| compound | symmetry | case | theory | result | observed |
|---|---|---|---|---|---|
| YTaRh2 | P4/mmm | - | r2SCAN meta-GGA | mean Bader charge (Y) 1.53 e; mean Bader charge (Ta) 1.43 e; mean Bader charge (Rh) -1.48 e | - |
| NaO<sub>7</sub>P<sub>2</sub>Tl | P-1 | - | r2SCAN meta-GGA | electron density of states mass 0.63 m_e; effective density of conduction states at 300 K 1.3e+19 per cm³; distance to the next conduction band 1.25 eV; hole mass 6.8 m_e; hole density of states mass 5.9 m_e; effective density of valence states at 300 K 3.6e+20 per cm³ | - |
| VIBr3 | Pmn21 | - | r²SCAN+U+rVV10 shifted to the HSE06 gap | refractive index at long wavelengths 2.14; electronic permittivity 4.57; refractive index at 589 nm 2.15; birefringence at long wavelengths 0.143; birefringence at 589 nm 0.566; onset of direct absorption at 1 per μm 1.76 eV | - |
| RaAcAgS3 | C2/m, monoclinic | - | r²SCAN+rVV10 | mean electron mass 0.29 electron masses | - |
| Mg2Ir2Ge | C2/c | - | r2SCAN meta-GGA | interband ε2 (3 eV) 13; interband ε2 (5 eV) 7.6 | - |
| Bi<sub>3</sub>In<sub>2</sub> | P1 | - | r²SCAN+rVV10 | band centre from the Fermi level (filled shells, Bi 6p) -2.63 eV | - |
| GeLaPRh<sub>2</sub> | P4/nmm | - | r2SCAN meta-GGA | electrons per atom (filled shells, La 5d) 2.2; band centre from the Fermi level (filled shells, La 5d) -2.92 eV; electrons per atom (filled shells, La 4f) 0.2; band centre from the Fermi level (filled shells, La 4f) -2.14 eV; electrons per atom (filled shells, Rh 4d) 8.3; band centre from the Fermi level (filled shells, Rh 4d) -3.04 eV | - |
| Ga<sub>5</sub>NiY<sub>3</sub> | P-62m | - | r2SCAN meta-GGA | mean interband ε2 from 800 to 2500 nm 28 | - |
| TlRuCl6 | C2/c | - | r²SCAN+rVV10 | energy above hull 22 meV/atom; cohesive energy 3.00 eV/atom; density 4.18 g/cm³; formation energy with spin-orbit coupling -0.863 eV/atom | - |
| Cu<sub>3</sub>SbTe<sub>4</sub> | I-42m | - | HSE06 hybrid DFT | calculated band gap 0.00 eV | - |
| Ca2Pd6P3 | P-62m | - | r2SCAN meta-GGA | shear modulus 43.7 GPa; Young's modulus 117 GPa; Poisson ratio 0.34; density 7.12 g/cm³; hydrostatic bulk modulus 121 GPa; universal anisotropy index 0.02 | - |
| Ti3Zn | I4/mmm | - | r2SCAN meta-GGA | mean Bader basin volume (Ti) 14.6 Å³; mean Bader basin volume (Zn) 21.0 Å³ | - |
| Mo<sub>7</sub>Sc<sub>6</sub> | R-3m | - | r2SCAN meta-GGA | unscreened plasma energy of free electrons 4.10 eV; least unscreened plasma energy over polarisations 2.55 eV; lowest plasmon 10.77 eV; plasmonic quality −ε1/ε2 at 633 nm 0.27; sunlight absorbed by an opaque piece 33 %; daylight through a 10 nm film 20 % | - |
| O<sub>5</sub>SbTl<sub>5</sub> | Cmc2<sub>1</sub> | Sb-121 Moessbauer spectrometry | r2SCAN meta-GGA | mean isomer shift against InSb 7.25 mm/s | - |
| double perovskite MnNiO<sub>6</sub>Tb<sub>2</sub> | - | - | r²SCAN+U | mean Bader basin volume (Tb) 13.1 Å³; mean Bader basin volume (Ni) 8.2 Å³; mean Bader basin volume (Mn) 6.5 Å³; mean Bader basin volume (O) 11.3 Å³ | - |
| RhScY | Pnma | - | r2SCAN meta-GGA | plasma frequency 1.94 eV; rms Fermi velocity 2.10 ×10⁵ m/s; resistivity times mean free path 29.3 ×10⁻¹⁶ Ω m²; lowest plasma frequency 1.61 eV; highest plasma frequency 2.11 eV; resistivity times mean free path along best axis 25.0 ×10⁻¹⁶ Ω m² | - |
| In<sub>5</sub>Rh<sub>2</sub>Y<sub>4</sub> | P2/m | - | r2SCAN meta-GGA | interband ε2 (0.5 eV) 95; interband ε2 (0.75 eV) 56; interband ε2 (1 eV) 40; interband ε2 (1.25 eV) 30; interband ε2 (1.5 eV) 24; interband ε2 (2 eV) 14 | - |
| AlCo<sub>2</sub>Ge | Fm-3m | - | r2SCAN meta-GGA | energy of formation -0.27 eV per atom | - |
| BaAg2O3 | Pmmn | - | r2SCAN meta-GGA | reflectance (450 nm) 34 %; reflectance (550 nm) 43 %; reflectance (633 nm) 42 %; reflectance (650 nm) 42 % | - |
| BaCaAu2Zn2 | P-3m1 | - | r2SCAN meta-GGA | quadrupole coupling size (Zn) 20.3 MHz; highest NQR line (Zn) 6.10 MHz | - |
| B<sub>2</sub>La<sub>3</sub>Ni<sub>7</sub> | R-3m | - | r2SCAN meta-GGA | absorption of a small sphere in water (400 to 700 nm) 13 μm²/μm³; absorption of a small sphere in water (700 to 1350 nm) 4.4 μm²/μm³ | - |
| C14 Nb<sub>2</sub>Ni<sub>3</sub>Si | - | - | r2SCAN meta-GGA | interband ε2 (0.5 eV) 66; interband ε2 (0.75 eV) 46; interband ε2 (1 eV) 52; interband ε2 (1.25 eV) 45; interband ε2 (1.5 eV) 38; interband ε2 (2 eV) 26 | - |
| C4H6AgN3O3S | P-1 | - | r²SCAN+rVV10 | volume 10.4 Å³ per atom | volume = 11.33 Å³/atom (296 K, diffraction) |
| Br<sub>4</sub>ClInK<sub>4</sub> | I4/m | - | r²SCAN+rVV10 | field gradient Vzz (Cl) 2.40 ×10²¹ V/m²; field gradient's asymmetry (Cl) 0.00; quadrupole coupling size (Cl) 4.74 MHz; highest NQR line (Cl) 2.37 MHz | - |
| Al<sub>7</sub>Mg<sub>12</sub>Sr<sub>2</sub> | P-3 | - | r2SCAN meta-GGA | interband ε2 (3 eV) 9.0; interband ε2 (5 eV) 1.7 | - |
| Ra2CdO2Cl2 | C2/m | - | r²SCAN+rVV10 | mean electron mass 0.39 electron masses | - |
| B<sub>4</sub>TiW | Immm | - | r2SCAN meta-GGA | reflectance (450 nm) 61 %; reflectance (550 nm) 69 %; reflectance (633 nm) 71 %; reflectance (650 nm) 70 % | - |
| FeO<sub>6</sub>Sr<sub>2</sub>V | P4/mmm | - | r²SCAN+U | states at the Fermi level 0.10 per eV per atom | - |
| OsPdSb<sub>2</sub>Zr<sub>2</sub> | I-42d | - | r2SCAN meta-GGA | electrons per atom (filled shells, Sb 5s) 1.5; band centre from the valence band top (filled shells, Sb 5s) -9.96 eV; electrons per atom (filled shells, Sb 5p) 3.6; band centre from the valence band top (filled shells, Sb 5p) -3.36 eV | - |
| Al<sub>4</sub>Pt<sub>13</sub>Y<sub>6</sub> | Im-3m | - | r2SCAN meta-GGA | bulk modulus 157 GPa | - |
| LiPb<sub>2</sub>SbTe<sub>4</sub> | P2/m | - | r²SCAN+rVV10 | mean Bader basin volume (Li) 4.3 Å³; mean Bader basin volume (Pb) 27.3 Å³; mean Bader basin volume (Sb) 25.6 Å³; mean Bader basin volume (Te) 40.8 Å³ | - |
| HfTaTe<sub>4</sub> | P2/m | - | r²SCAN+rVV10 | wavelength (dip in reflectance) 540 nm; reflectance (dip in reflectance) 25 % | - |